How well do first-principles methods describe SrSm2Al2O7 (I4/mmm)?

Shear modulus: calculated: DFT (PBEsol) 100.2 GPa; MACE-MPA-0 (machine-learned potential) 103.8 GPa; r2SCAN meta-GGA 114 GPa | experiment: 109.1 GPa (polycrystal, sound velocity)
Lattice constant a: calculated: DFT (PBEsol) 3.707 Å | experiment: 3.716 Å (Ruddlesden-Popper n=2); 3.72 Å (X-ray diffraction)
Mean speed of sound: calculated: r2SCAN meta-GGA 4.57 km/s | experiment: 4.687 km/s (polycrystal, 94.8% dense, ultrasonic)
Young's modulus: calculated: r2SCAN meta-GGA 285 GPa; DFT (PBEsol) 252.7 GPa; MACE-MPA-0 (machine-learned potential) 259.6 GPa | experiment: 252.3 GPa (polycrystal, 94.8% dense, sound velocity)
Poisson's ratio: calculated: DFT (PBEsol) 0.261; r2SCAN meta-GGA 0.25; MACE-MPA-0 (machine-learned potential) 0.251 | experiment: 0.223 (polycrystal, sound velocity)
Bulk modulus: calculated: MACE-MPA-0 (machine-learned potential) 173.7 GPa; r2SCAN meta-GGA 189 GPa; DFT (PBEsol) 176 GPa | experiment: 159.8 GPa (polycrystal, sound velocity)